Computed values

| formula | space group | case | theory | remark | result | measured |
|---|---|---|---|---|---|---|
| PmIr$_{3}$Si$_{2}$ | Imma | - | DFT-r2SCAN | - | formation energy per atom -1.04 eV per atom | - |
| CrFeP$_{2}$ | Pmn2$_{1}$ | - | DFT-r2SCAN | - | net spin moment 0.79 μ_B/atom | - |
| Nb6VS8 | P2/m | - | DFT-r2SCAN | - | density ρ 5.84 g/cm³; cohesive energy E$_{c}$ 5.65 eV per atom; density of states at the Fermi level 0.328 per eV per atom | - |
| Si host + 1 As + 1 C − 3 Si (config. 393458) | - | - | DFT-r2SCAN | - | ΔE vs. initial structure -0.83 eV | - |
| zinc phosphate (Zn$_{3}$(PO$_{4}$)$_{2}$) | P2$_{1}$/c | - | DFT-HSE06 | - | calculated electronic band gap 5.52 eV | - |
| Ra$_{3}$Sc$_{2}$O$_{6}$ | Pc | - | DFT-HSE06 | - | calculated minimum direct band gap 3.39 eV | - |
| GaIn3As2Sb2 on InAs at +0.9% strain, cation first | - | - | DFT-PBEsol | - | strain magnitude in the barrier 0.919 % | - |
| Li3La2P3 | R-3m | - | DFT-r2SCAN | - | formation energy per atom -1.32 eV per atom | - |
| GaAs grown in a hydrogen ambient (10^−1 bar, 750 °C, anion share 0.6) with Zn at a doping level of 10^19.5 cm⁻³ and given a post-growth anneal at 400 °C | - | - | HSE (33% exact exchange) defect energies with PBEsol corrections in mass action | - | log10 of the free hole concentration p in cm⁻³ 19.50 | - |
| TlBO$_{3}$ | Cmcm | - | r2SCAN+rVV10 | - | density ρ 7.37 g/cm³; energy above the lowest-energy combination of other phases 56 meV per atom; cohesive energy E$_{c}$ 5.14 eV per atom | - |
| Sc$_{2}$GeBr$_{2}$ | R-3m | - | QSGW | - | calculated electronic band gap 0.61 eV | - |
| AcPt$_{2}$Ga$_{3}$ | Cmcm | - | DFT-r2SCAN | - | average volume per atom 19.5 Å³ per atom | - |
| molybdenum (Mo) | - | - | DFT-PBE | - | density ρ 10.09 g/cm³; energy above the lowest-energy combination of other phases 2 meV per atom; cohesive energy E$_{c}$ 6.31 eV per atom; density of states at the Fermi level 0.61 per eV per atom | density = 10.22 g/cm³ (at STP), cohesive energy = 6.8 eV per atom (from enthalpy values) |
| ScNi$_{3}$ | P6$_{3}$/mmc | - | DFT-r2SCAN | the magnetic order is undecided | net spin moment 0.13 μ_B/atom | - |
| TiFeCo | Imma | - | DFT-r2SCAN | - | average volume per atom 12.9 Å³ per atom | - |
| GaAlSb$_{2}$ | I-42d | - | DFT-HSE06 | - | calculated minimum direct band gap 1.57 eV | - |
| YZr$_{3}$AlGe$_{3}$ | Pmm2 | - | DFT-r2SCAN | - | average volume per atom 20.0 Å³ per atom | - |
| Cs2O | P-3m1 | - | DD-RSH-CAM | - | calculated DD-RSH-CAM band gap 3.53 eV | Cs2O (R-3m): band gap = 2.0 eV |
| LuNiGa$_{2}$ | Cmcm | - | DFT-r2SCAN | - | formation energy per atom -0.68 eV per atom | - |
| CsAcTe$_{2}$ | Fm-3m | - | r2SCAN+rVV10 | - | net spin moment 0.00 μ_B/atom | - |
| TaIrPd$_{2}$ | R-3m | (0001) slab | RPBE | - | C adsorption energy (RPBE) 3.31 eV; O adsorption energy (RPBE) -0.63 eV; carbon adsorption energy minus oxygen adsorption energy calculated with the RPBE functional 3.95 eV | - |
| Ge: the Ge(001) surface with 3 O and 1 P added, structure 2a9f49 | - | - | Our DFT code (PBEsol) | - | ΔE vs. initial structure -0.52 eV | - |
| Sn-doped Al$_{31}$Ga$_{14}$In$_{3}$N$_{48}$ under +2% strain | - | - | HSE (32% exact exchange) with Kumagai-Oba charge correction | - | depth of the thermodynamic transition level ε(+/−) 0.172 eV; U parameter of the defect centre -0.166 eV; optical ionization energy E$_{opt}$ 1.68 eV | - |
| GaSb grown at 400 °C and anion share 0 with Zn and Se doping concentrations of 10^19.6 and 10^18.3 cm⁻³ | - | - | VASP (PBEsol with hybrid band edges) | - | log10 of the free hole concentration p in cm⁻³ 19.58; decimal logarithm of the compensation charge density in cm⁻³ 17.59; log₁₀ solid solubility (cm⁻³) 19.09; chemical potential excess over saturation 0.0110 eV | - |
| Li2PtO3 | C2/m | - | GW (G0W0 from r2SCAN) | - | calculated electronic band gap 4.00 eV | band gap = 2.3 eV (UV-visible reflectance) |
| LaTeCl | P4/nmm | - | DFT-HSE06 | - | calculated minimum direct band gap 1.20 eV | - |
| SiO$_{2}$ with ATO topology at 293 K and 4 bar | - | N$_{2}$ containing 10% CF$_{4}$, depressurized to 0.02 bar | Our DFT code (r2SCAN-D4) | - | working capacity 0.595 mmol/g | - |
| beta-manganese dioxide | P4$_{2}$/mnm | - | r2SCANh | - | net spin moment 0.00 μ_B/atom | - |
| BaPt3Al4 | P4/mmm | (001) surface, another cut | DFT-r2SCAN | - | surface energy γ 0.96 J/m2 | - |
| Ti$_{8}$C$_{5}$ | R-3m | interstitial He | DFT-r2SCAN | - | binding energy E$_{b}$ of one inserted He atom -2.54 eV; volume change on inserting one He atom 4.2 Å³; He-induced change in net cell magnetic moment (one atom added) 0.00 μ_B | - |
| TmPdAl | Pnma | - | DFT-r2SCAN | 4f moments left out | net spin moment 0.00 μ_B/atom | - |
| wurtzite copper(I) iodide | P6$_{3}$mc | - | DFT-r2SCAN | - | density ρ 5.79 g/cm³; energy above the lowest-energy combination of other phases 24 meV per atom; cohesive energy E$_{c}$ 2.77 eV per atom | CuI (F-43m): cohesive energy = 2.65 eV per atom; CuI (cubic, F-43m): density = 5.67 g/cm³ (298 K) |